Computed values

Formula & Symmetry & System & Functional & Remark & Calculated smallest direct gap [eV] & experimental value \\
\hline
GeF2 & P212121 & - & HSE06 & - & 5.625 & - \\
trigonal W$_4$S$_5$Se$_3$ & P3m1 & ε$_{biax}$ = -1% in the (0001) plane & GFN1-xTB (tight binding) & - & 1.247 & - \\
W4Se7Te & Pm & - & HSE06@PBE & - & 1.557 & - \\
hexagonal B$_6$N$_5$As & P$\bar{6}$2m & - & LDA & - & 0.712 & - \\
orthorhombic gallium aluminum arsenide GaAl$_3$As$_4$ & Amm2 & ε$_{biax}$ = -1.2% in the (100) plane & GLLB-SC & - & 1.833 & unstrained Ga0.25Al0.75As (alloy, F-43m): smallest direct gap 2.42 eV (300 K, Schottky barrier photoresponse) \\
ordered AlTe$_{0.25}$S$_{0.25}$Se$_{0.5}$ & - & 2D slab & PBE+D4 & - & 1.487 & - \\
ZrO2 & P42/nmc & -1% biaxial strain in the (110) plane & HSE06@PBE & - & 6.132 & ZrO2 (tetragonal, P42/nmc): smallest direct gap 5.87 eV (film, nanostructure, 5 nm layers in Al2O3 nanolaminate, Al2O3 absorption subtracted, optical transmission and reflection) \\
1T-HfSe2 & P-3m1 & - & HSE06 & - & 2.174 & smallest direct gap 2.02 eV (1T, reflectivity) \\
monoclinic GeSi$_2$N$_4$ & Cc & ε$_{biax}$ = +2% in the (001) plane & HSE06@PBE & - & 4.546 & - \\
monoclinic lutetium aluminum oxide LuAlO$_3$ & C2/m & - & PBEsol & - & 4.058 & - \\
orthorhombic Sb$_2$Se$_3$ & Pnma & ε$_{biax}$ = +3% in the (100) plane & HSE06@PBE & - & 1.462 & unstrained Sb2Se3 (orthorhombic, Pnma): smallest direct gap 1.17 eV (298 K) \\
rhombohedral gallium aluminum oxide Ga$_3$AlO$_6$ & R3 & - & GW (G0W0@PBE) & - & 5.070 & Al0.5Ga1.5O3 (alloy, monoclinic beta, C2/m): band gap 5.15 eV (film, XPS energy loss onset) \\
Nb2O5 & Cmmm & - & HSE03 & - & 3.327 & Nb2O5 (orthorhombic T-phase, Pbam): band gap 3.42 eV (powder, UV-vis spectroscopy) \\
hexagonal CdTe & - & - & HSE06@PBE & - & 1.490 & CdTe (P63mc): band gap 1.47 eV (film, UV-Vis absorption) \\
cubic CaTiO$_3$ & - & - & GW (G0W0@PBE) & - & 3.849 & CaTiO3 (orthorhombic perovskite, Pnma): smallest direct gap 3.5 eV (Gamma-Gamma, approximate) \\
rhombohedral GeSnSSe & R3m & - & HSEsol & - & 0.310 & - \\
trigonal AlBNP & P3m1 & 5 GPa & r2SCAN+D3(BJ) & - & 1.774 & - \\
tetragonal barium strontium zirconium oxide BaSrZr$_2$O$_6$ & P4/mmm & ε = +1.6% along [100], all other strain components zero & PBE & - & 3.478 & - \\
trigonal indium gallium phosphide InGaP$_2$ & P3m1 & ε$_{biax}$ = +4.5% in the (0001) plane & r2SCAN & - & 0.581 & unstrained Ga0.5In0.5P (alloy, F-43m): band gap 1.85 eV (direct) \\
triclinic Li$_3$AlAs$_2$Mo$_2$O$_{14}$ & P$\bar{1}$ & ε = +2.4% along [001], all other strain components zero & PBE & - & 2.789 & - \\
orthorhombic BiSeCl & Pnma & - & PBE & - & 1.693 & - \\
monoclinic SnGe$_3$Se$_4$ & C2/m & - & PBE0 & doubtful: the k-points may have missed a band edge, or a crossing of bands & 0.678 & - \\
PbI2 & - & sheet & HSE06@PBE & - & 3.564 & - \\
hexagonal Al$_2$CO & P$\bar{6}$m2 & - & HSE06 & - & 2.949 & - \\
gallium telluride GaTe & - & 2D form, lattice parameters set to GaSe values & LDA & - & 2.184 & - \\
BiLaO$_{6}$Sc$_{2}$ & P3m1 & under 7.5 GPa & PBE & - & 2.166 & - \\
orthorhombic calcium magnesium fluoride CaMgF$_4$ & Cmmm & ε = +3.6% along [100], all other strain components zero & GW (G0W0@PBE) & - & 10.35 & - \\
BiSbSTe$_2$ & - & 2D form & PBE0@PBE & - & 2.381 & - \\
B1 RbBr & - & - & HSE06 & - & 5.332 & band gap 7.2 eV (NaCl structure) \\
rhombohedral Se & R$\bar{3}$ & - & GW (G0W0@PBE) & - & 2.197 & Se (P3221): smallest direct gap 1.95 eV (at an unstated temperature) \\
orthorhombic PbZnSSe & Pmm2 & - & HSEsol & - & 0.943 & - \\
antiperovskite Ca$_3$PbO & Pm$\bar{3}$m & - & HSE06 & - & 0.442 & - \\